Compound  Space group  Functional  Remark  Computed energy band gap [eV]  observed
Cd2InBi5  #12  r2SCAN+rVV10  -  0.0  -
Ba2LaAg5Se6  C2/m  HSE06  -  2.0  -
Sc3CrO6  #148  r2SCAN  -  3.0  -
kilchoanite (Ca3Si2O7)  -  GW (G₀W₀@r2SCAN)  -  7.8  -
AlSiCN  Pmc21  HSE06  -  3.9  -
Ti8NH2  #164  r2SCAN  -  0.0  -
CuIn15Te8S16  #8  HSEsol  -  0.8  -
CuAlSnS4  Imma  HSE06  -  1.5  -
CsMg2P3O10  Pbcn  DD-r2SCANH with spin-orbit coupling  -  9.6  -
BaSnO2  #59  HSE06  -  2.1  -
Ba3Lu4O9  R3  HSE06  -  5.1  band gap = 5.64 eV (powder, diffuse reflectance)
ErAgTe2  P-421m  HSE06  4f levels left out  1.4  -